Simulation summary

* BaB6 in Pm-3m, no. 221, (311) facet, 3.8 Å thick: HSE12s (remark: doubtful: the gap is so narrow that the bands may be crossed or inverted) calculated smallest direct gap 0.401 eV
* ZrTi4Co in P4/mmm, no. 123: LDA density of states within about 0.4 eV of the Fermi level 1.172 states/eV per atom, largest spin moment on one atom 0.000 μB
* Ba2SrCaSe2S2 in P2/m, no. 10: HSE volume 31 Å³/atom
* In2Ga2P3As in Cm, Pb substituting for In (next to 4 P), 1 in 8: r²SCAN (remark: doubtful: the moment doesn't fit the electron count, so bands are partly filled on this k-mesh) calculated gap between filled and empty levels 0.000 eV
* HfSe2 in C2/m: AK13 calculated band gap 1.2 eV [observed: HfSe2 (P-3m1): band gap = 1.0 eV (295 K, scanning tunnelling spectroscopy)]
* Hf3Ir3GaGe2 in P-62m, no. 189, (10-10) facet, 16.9 Å thick: r²SCAN surface energy 2.6 J/m2
* Sn4PtS8Se2 in P3m1, no. 156: HSE06+D3(BJ) calculated widest gap near the Fermi level 0.960 eV, calculated gap between filled and empty levels 0.960 eV
* KBrF4 in I4/mcm, Ba substituting for K, 1 in 4: WC net spin moment of the cell 1 μB, largest spin moment on one atom 0.136 μB